Simulation summary

Calculations on orthorhombic PbBaO3 [No. 74] with r2SCAN0 yield a static relative permittivity of 22.8.
Calculations on monoclinic Al2Ga2GeO8 [No. 12] with Boltzmann equation in r2SCAN yield a relative coherence contribution to the lattice thermal conductivity at 300 K (BTE, r2SCAN) of 1.51 %, a κL anisotropy (max/min) at 300 K from the r²SCAN phonon BTE of 2.62, a worst-direction phonon thermal conductivity kph at 300 K (Boltzmann transport, r2SCAN) of 13.44 W/m·K, a mean relative spectral width of the phonon modes at 300 K from Boltzmann transport theory at the r²SCAN level of 0.99 % and a κl,avg at T = 300 K (r²SCAN) of 22.3 W/m·K.
Calculations on cuprite (Cu2O) with phonons at Γ and the response to a field (r2SCAN) yield an ε_static as supplied to AMSET of 9.2 and a polar phonon effective energy ħω_eff of 51 meV.
Experimentally, P2Te2O9 (Cc) has a volume of 13.21 Å³/atom (298 K, diffraction). Calculations on P2Te2O9 [Cc] with r2SCAN+rVV10 yield an average volume per atom of 12.9 Å³ per atom.
With Boltzmann equation in r2SCAN, with W's mass set to 127.6, we obtain for Lu2WO6 [P42/mnm] (temperature: 300, mass of: W, mass: 127.6) a directionally averaged κL at 300 K from the r2SCAN phonon BTE with one element's mass altered of 10.50 W/m·K, a largest eigenvalue of κ_lat (r2SCAN, phonon BTE, T = 300 K, one element's mass altered) of 11.08 W/m·K, a lattice thermal conductivity along the least conductive direction at 300 K (BTE, r2SCAN, one element's atomic mass modified) of 10.20 W/m·K, a ratio of maximum to minimum directional lattice thermal conductivity at 300 K from the Boltzmann transport equation with r2SCAN and an altered atomic mass for one element of 1.09, an isotopically pure average lattice thermal conductivity at 300 K (r2SCAN, BTE, one element's mass changed) of 10.55 W/m·K and a mean fractional linewidth ⟨Γ/ω⟩ at T = 300 K from the phonon BTE (r2SCAN, one element assigned a different mass) of 1.99 %.
With an optimally tuned hybrid (PBE-based), we obtain for triclinic MoLuO4 [No. 2] an optimally tuned αSR of 24.8 % and a Wannier spread Ω of the orbital used for tuning of 4.99 Å².
When SrTeO4 (Pbcn) is measured, the volume is 15.40 Å³/atom (295 K, diffraction). With r2SCAN+rVV10, we obtain for orthorhombic SrTeO4 [No. 60] an average volume per atom of 15.2 Å³ per atom.
Calculations on YCu2P2 [P-3m1] with r2SCAN yield a density ρ of 5.49 g/cm3, an energy above the convex hull of competing phases of -7 meV/atom, a cohesive energy (E_coh) of 4.58 eV per atom and a Fermi-level density of states of 0.46 per eV per atom.